First-principles data

## Ge₂Si₅C [Pmm2]
GGA-PBE results
N(E) within ~0.4 eV of EF: 0.060 states/eV per atom

## Co3NiSi2 [P21/m], (010) surface, 7.3 Å film
r2SCAN+rVV10 results
E_vac − EF: 5.0 eV

## Sn2CdSeTe2 [P3m1], P substituting for Se, 1 in 4
GGA-PBEsol results
substitution energy E_sub: 1.2 eV

## AuAgAl [R3m], (112̄0) slab, 4.4 Å film
RPBE results
E_vac − EF: 4.5 eV

## fluorite-type AuGa₂
GGA-PBEsol results
N(E) within ~0.2 eV of EF: 0.308 states/eV per atom
Fermi velocity averaged over the Fermi surface: 11.17 10⁵ m/s

## Ge₄SSeTe₂ [Pm]
GGA-PBEsol results
a-axis length: 4.145 Å
b lattice parameter: 4.016 Å
lattice parameter c: 11.48 Å

## FeCo₃Ni₄B₄ [Amm2]
vdW-DF-cx results
remark: doubtful: it includes the strain energy of another functional's geometry
formation energy per atom: -0.3 eV/atom

## HfNbO₄ [I4₁/a]
r²SCAN results
computed E_gap: 0.0 eV

## NbNiSi [F-43m], (110) surface, 9.9 Å film
optB88-vdW results
N(E) within ~0.2 eV of EF: 0.451 states/eV per atom

## Ti2CN [R-3m]
GGA-PBE results
N(E) within ~0.2 eV of EF: 0.318 states/eV per atom

## Al2InB3N6 [Cm]
GGA-PBEsol results
enthalpy of mixing ΔH_mix from the Cm end members AlBN₂ and InBN₂: 2.998 meV/atom

## HfS₃ (hafnium trisulfide) [P2₁/m], two-dimensional crystal, 1 layer
optB86b-vdW results
electron affinity: 5.0 eV

## YInSSe₂, two-dimensional crystal
r²SCAN results
remark: doubtful
ionization energy: 7.2 eV

## t-zirconium dioxide, (101) slab, 11.8 Å film
HSE06@PBE results
ionization energy: 8.0 eV

## ordered Hf₀.₅Ti₀.₅O₂ [C2/m], (100) slab, 5.0 Å film
WC results
electron affinity: 3.4 eV

## HfNbCN [P4/mmm], under +1.5% of biaxial strain in the (001) plane (on the ordered crystal's own axes)
GGA-PBE results
N(E) within ~0.4 eV of EF: 0.352 states/eV per atom

## Bi₂Sb₂Se₃Te₃ [Cm], (010) slab, 4.2 Å film
GGA-PBE results
average nearest-neighbor distance ⟨dNN⟩: 2.700 Å
film thickness measured between the outermost atomic centers: 4.149 Å
minimum atomic pair distance r_min: 2.560 Å

## WS₂ (tungsten disulfide) [P6₃/mmc], two-dimensional crystal, 1 layer
r²SCAN results
ionization energy: 5.9 eV
lab value: WS2 (R3m): ionisation energy = 5.74 eV (film, 1 layer)

## zinc-blende ZnSe, (110) slab, 12.2 Å film
LDA+U results
electron affinity: 4.4 eV
lab value: electron affinity = 4.12 eV ((110) face, photoemission ionisation energy minus band gap)

## SnGe₄STe₄ [Cm]
GGA-PBE results
a-axis length: 7.288 Å
b lattice parameter: 4.208 Å
lattice parameter c: 18.26 Å

## Al5P4As [R3m], (11-20) surface, 3.9 Å film
GGA-PBE results
electron affinity: 3.7 eV

## GeP [C2/m], sheet, 2 layers
PBE+D3(BJ) results
cleavage energy: 0.6 J/m^2

## cubic perovskite potassium bismuthate [Pm3̄m]
GGA-PBEsol results
volume: 15 Å³ per atom

## ordered Sn₀.₅Ge₂.₅N₄ [R3̄m], sulfur substituting for nitrogen (next to 4 Ge), 1 in 16
SevenNet-0 (machine-learned potential) results
substitution energy E_sub: 0.6 eV

## SnS₂ (tin disulfide) [Fd3̄m]
GGA-PBEsol results
a-axis length: 10.34 Å
D_calc: 4.390 g/cc
average nearest-neighbor distance ⟨dNN⟩: 2.570 Å
minimum atomic pair distance r_min: 2.570 Å
lab value: SnS2 (α): density = 4.5 g/cm³

## Bi₂Sb₂STe₅ [Cm]
PET-MAD-S 1.6 (machine-learned potential) results
formation energy per atom: -0.2 eV/atom

## ScVAl₂ [Pmmm], (110) slab, 6.9 Å film
MACE-MPA-0 (machine-learned potential) results
surface energy γ: 1.2 J/m^2

## thortveitite-type cadmium pyroarsenate [C2/m]
HSE06@PBE results
computed E_gap: 3.3 eV

## Y2TaNbO8 [C2], neutral Nb-on-Y antisite (site 2 of 2), 24-atom cell
GGA-PBEsol results
total spin magnetic moment of the cell: 1.977 Bohr magnetons
highest spin magnetic moment among all atomic sites: 1.034 Bohr magnetons

## CaMg₂Bi₂ [P3̄m1], antimony substituting for bismuth, 1 in 12
r²SCAN results
substitution energy E_sub: -0.4 eV

## ordered Ge₀.₇₅Si₀.₂₅ [P3m1], (112̄0) slab, 12.0 Å film, hydrogen-capped
r²SCAN results
remark: doubtful: it includes the strain energy of another functional's geometry
E_surf with the bulk solid and H₂ molecules as reference states: 0.305 J/m^2

## InGaAlSb₃ [P3m1], neutral gallium vacancy, 24-atom cell
GGA-PBEsol results
mean radial shift ⟨Δr⟩ of the defect's first neighbours (negative if inward): -0.284 Å
maximum host-atom displacement: 0.382 Å